First-principles data

Q: What does PBEsol give for PdZn5 in P-62m (remark: without LO-TO splitting)?
A: The highest phonon wavenumber at q = 0 (without LO–TO splitting) is 228 1/cm.

Q: What does PBEsol give for InN2Sc in Pmmn (-1% [001] uniaxial strain) (remark: without LO-TO splitting)?
A: The highest phonon wavenumber at q = 0 (without LO–TO splitting) is 576 1/cm.

Task: estimate the PET-MAD-S 1.6 (machine-learned potential) result for NaAlAsH in P63mc (at 6 GPa) (remark: without LO-TO splitting).
Answer: highest phonon wavenumber at q = 0 (without LO–TO splitting) 1759 1/cm

Task: estimate the PBEsol result for TiSiTaC3 in Imm2 (remark: without LO-TO splitting).
Answer: highest phonon wavenumber at q = 0 (without LO–TO splitting) 735 1/cm

Task: estimate the MACE-MPA-0+D3(BJ) (machine-learned potential) result for mohite (dicopper tin trisulfide) (-0.5% [001] uniaxial strain) (remark: without LO-TO splitting).
Answer: highest phonon wavenumber at q = 0 (without LO–TO splitting) 350 1/cm

Q: What does HSEsol give for H6MnNa3 in R-3 (-2.4% (11-20) biaxial strain) (remark: without LO-TO splitting)?
A: The highest phonon wavenumber at q = 0 (without LO–TO splitting) is 1829 1/cm.

Q: What does GAM give for C15 Cr2Ta (+2.25% (111) biaxial strain) (remark: without LO-TO splitting)?
A: The highest phonon wavenumber at q = 0 (without LO–TO splitting) is 415 1/cm.

Task: estimate the PBEsol result for calcium nitride in P6_3/mmc (remark: without LO-TO splitting).
Answer: highest phonon wavenumber at q = 0 (without LO–TO splitting) 504 1/cm

Q: What does HSE06 give for Al2Ir in Immm (remark: without LO-TO splitting)?
A: The highest phonon wavenumber at q = 0 (without LO–TO splitting) is 457 1/cm.

Task: estimate the MACE-MPA-0 (machine-learned potential) result for Cu2In2SbSn in P-4m2 (remark: without LO-TO splitting).
Answer: highest phonon wavenumber at q = 0 (without LO–TO splitting) 119 1/cm

Task: estimate the r2SCAN result for β-molybdenum monoboride in Cmcm (+1% (010) biaxial strain) (remark: without LO-TO splitting).
Answer: highest phonon wavenumber at q = 0 (without LO–TO splitting) 664 1/cm

Q: What does PET-OMat-S (machine-learned potential) give for CoTa2 in I4/mcm (remark: without LO-TO splitting)?
A: The highest phonon wavenumber at q = 0 (without LO–TO splitting) is 301 1/cm.

Q: What does r²SCAN+rVV10 give for boron nitride in P-6m2 (pressurized to 4.5 GPa) (remark: without LO-TO splitting)?
A: The highest phonon wavenumber at q = 0 (without LO–TO splitting) is 1389 1/cm.
Experiment gives BN (hexagonal, P63/mmc) at ambient pressure a highest zone-centre phonon of 1370 cm⁻¹ (Lorentz oscillator parameters from literature infrared data).

Task: estimate the WC result for RbCaH2F in P4/mmm (remark: without LO-TO splitting).
Answer: highest phonon wavenumber at q = 0 (without LO–TO splitting) 1170 1/cm

Task: estimate the r2SCAN result for Sn5S3Se2 in R-3m (remark: without LO-TO splitting).
Answer: highest phonon wavenumber at q = 0 (without LO–TO splitting) 222 1/cm

Task: estimate the LDA result for RuTiVW in F-43m (remark: without LO-TO splitting).
Answer: highest phonon wavenumber at q = 0 (without LO–TO splitting) 305 1/cm